Simulation summary

* hexagonal Gd2O3 (space group P-3m1), (0001) surface, 11.5 Å film: DFT (PBEsol) highest spin moment of any atom 6.878 Bohr magnetons
* chromium thiophosphate (space group #12), free-standing 2D crystal, N = 2 layers: DFT-LDA highest spin moment of any atom 2.896 Bohr magnetons
* Cl8K4MnNa2 (space group #139): PBE+rVV10L+U highest spin moment of any atom 4.622 Bohr magnetons
* Tl2VCS (space group P-6m2), (11-20) surface, 5.1 Å film: r2SCAN+rVV10 (remark: doubtful) highest spin moment of any atom 1.233 Bohr magnetons
* VOCl (space group Pmmn), under +1.5% of biaxial strain in the (001) plane: r2SCAN+D3(BJ)-ATM highest spin moment of any atom 1.539 Bohr magnetons [measured: unstrained VOCl (orthorhombic, Pmmn): ordered moment 1.48 μB (for V, 4 K)]
* orthorhombic perovskite calcium ruthenium trioxide, (100) surface, thickness t = 5.5 Å: DFT (r2SCAN) highest spin moment of any atom 0.978 Bohr magnetons
* FeO4Sr2, slab cut parallel to the (001) plane, slab thickness of about 12 Å, indexed in the ordered cell, Sr atoms nearest the surface replaced with Pb: DFT (PBE) highest spin moment of any atom 2.703 Bohr magnetons
* FeVO4 (space group Cmcm): PBE+U (remark: not the ground state) highest spin moment of any atom 4.226 Bohr magnetons [measured: FeVO4 (P-1): ordered moment 4.51 μB (for Fe, the largest of three sites, along the ellipse's major axis, at 2 K, by neutron diffraction)]